Calculated properties

Crystal & Symmetry & System & Method & Phonon-limited in-plane resistivity ρab at room temperature [uOhm cm] & Phonon-limited resistivity along the c axis at room temperature [uOhm cm] & Electron-phonon coupling parameter & Electronic mean free path at room temperature [nm] & measured \\
\hline
β-LiAl & Fd-3m & +1% biaxial strain in the (001) plane & r2SCAN & 34.05 & 44.21 & 0.223 & 15.78 & unstrained LiAl (Fd-3m): resistivity 27 μΩ cm (295 K); unstrained LiAl (NaTl type, Fd-3m): resistivity 10 μΩ cm (approximate value) \\